trigonal PtHfSe$_{4}$ (space group P$\bar{3}$m1, trigonal)
functional: PBE+D3(BJ)
density ρ: 8.572 g cm⁻³
mean NN distance: 2.594 Å
unit-cell edge length a: 3.732 Å
lattice parameter c: 22.14 Å
mean bond length between the Hf site and its 6 nearest neighbours: 2.675 Å

tetragonal La$_{2}$MgO$_{4}$ (space group I4/mmm, tetragonal), +2.4% strain applied along the [110] axis
functional: r2SCAN+rVV10
theoretical band-gap energy: 2.92 eV

wurtzite CuI, +3% strain applied along the [0001] axis
functional: MS2
volume: 27.2 Å3/atom
experiment: unstrained CuI (P63mc): volume 28.51 Å³/atom (diffraction)

Pt3PdGeSi3 (space group Pm), -1.2% uniaxial strain along [010]
functional: GGA-PBEsol
volume: 15.1 Å3/atom

cubic Na$_{3}$SbS$_{4}$
functional: GGA-PBEsol
volume: 22.5 Å3/atom
experiment: Na3SbS4 (P-421c): volume 23.39 Å³/atom (diffraction)

monoclinic PtMnS$_{4}$ (space group P2/m, monoclinic)
functional: rev-vdW-DF2
mean bond length between the Mn site and its 6 nearest neighbours: 2.346 Å

HfSe$_{2}$, two-dimensional crystal
functional: r²SCAN
conduction band minimum below the vacuum level: 4.90 eV

In2STe2 (space group R3m)
functional: LDA
ΔE$_{f}$: -0.36 eV per atom